{"formula": "Co2FeO4", "sg": "P4322", "xc": "r2SCAN+U", "mean atomic volume [Å3/atom]": 10.6}
{"formula": "Rb₂Sn₂O₃", "sg": "#166", "measured": "volume = 23.07 Å³/atom (diffraction)", "xc": "rev-vdW-DF2", "mean atomic volume [Å3/atom]": 23.4}
{"formula": "D88 Zr₅Si₃", "measured": "volume = 18.71 Å³/atom (diffraction)", "xc": "DFT (PBEsol)", "mean atomic volume [Å3/atom]": 18.8}
{"formula": "Ca₂ZnAs₂", "sg": "#36", "xc": "DFT (r2SCAN)", "mean atomic volume [Å3/atom]": 23.7}
{"formula": "AsSe₂", "sg": "#5", "xc": "optB86b-vdW", "mean atomic volume [Å3/atom]": 25.1}
{"formula": "HfTeSe₄", "sg": "#10", "xc": "HSE06+D3", "mean atomic volume [Å3/atom]": 25.0}
{"formula": "SrPt₃Zn₂", "sg": "#191", "xc": "DFT (r2SCAN)", "mean atomic volume [Å3/atom]": 18.1}
{"formula": "KMgBO₃", "sg": "#198", "measured": "volume = 13.30 Å³/atom (295 K, diffraction)", "xc": "r2SCANh", "mean atomic volume [Å3/atom]": 13.1}
{"formula": "Na₂ZnSe₂", "sg": "#72", "xc": "r2SCAN+rVV10", "mean atomic volume [Å3/atom]": 23.0}
{"formula": "PmAu₅", "sg": "#216", "xc": "DFT (r2SCAN)", "mean atomic volume [Å3/atom]": 19.8}
{"formula": "HgCd₇Zn₈Te₁₂Se₄", "sg": "#1", "xc": "HSEsol", "mean atomic volume [Å3/atom]": 29.2}
{"formula": "ZnSnSbP", "sg": "#9", "xc": "hybrid DFT (HSE06)", "mean atomic volume [Å3/atom]": 26.8}
{"formula": "La2FeCrO6", "sg": "P21/c", "xc": "r2SCAN+U", "mean atomic volume [Å3/atom]": 12.0}
{"formula": "Ga₇Al(BF₄)₈", "sg": "#121", "xc": "DFT (r2SCAN)", "mean atomic volume [Å3/atom]": 15.4}
{"formula": "Sr₂₆MnO₂₇", "sg": "#225", "xc": "r2SCAN0", "mean atomic volume [Å3/atom]": 16.7}
{"formula": "La₂Ta₂(TeO₄)(PO₄)₄(SO₄)", "sg": "#1", "xc": "hybrid DFT (HSE06)", "mean atomic volume [Å3/atom]": 16.2}